DFT results

Calculations on MgSnS2 (space group P4/mmm) with r²SCAN yield an average volume per atom of 21.4 Å³ per atom.
Calculations on monoclinic Ag7Zn3 (space group C2/m, monoclinic) with r²SCAN yield an average volume per atom of 16.3 Å³ per atom.
With HSE06, we obtain for AgGaS2 (space group R-3m) an average volume per atom of 20.6 Å³ per atom. Measurements on AgGaS2 (I-42d) find a volume of 21.15 Å³/atom (diffraction).
With rVV10, we obtain for monoclinic C2As2F12N2Te4 (space group P21/c, monoclinic) (at 2 GPa) an average volume per atom of 16.9 Å³ per atom.
Calculations on rhombohedral CaNiCl6 (space group R-3, rhombohedral) with LDA yield an average volume per atom of 20.8 Å³ per atom.
Calculations on tetragonal KGaGeO4 (space group I-4, tetragonal) (-1% uniaxial strain along [110]) with CHGNet 0.3.0 (machine-learned potential) yield an average volume per atom of 17.1 Å³ per atom.
With r²SCAN+D3(BJ), we obtain for orthorhombic Hf4O4TeS3 (space group Amm2, orthorhombic) an average volume per atom of 16.1 Å³ per atom.
Calculations on cubic Rb3SF (space group Pm-3m, cubic) with LDA yield an average volume per atom of 26.8 Å³ per atom.
With PBEsol, we obtain for orthorhombic SnPb3Se2Te2 (space group Cmmm, orthorhombic) an average volume per atom of 30.4 Å³ per atom.
With MACE-MPA-0 (machine-learned potential), we obtain for SrZrTeO6 (space group P312) (at 6 GPa) an average volume per atom of 14.5 Å³ per atom.
With HSE06, we obtain for tetragonal Ca3YPt4 (space group I4/mmm, tetragonal) (-1.5% uniaxial strain along [001]) an average volume per atom of 21.1 Å³ per atom.
With LDA, we obtain for monoclinic C5H2BrI2N (space group P21/c, monoclinic) an average volume per atom of 16.9 Å³ per atom. As measured, it has a volume of 18.93 Å³/atom (299 K, diffraction).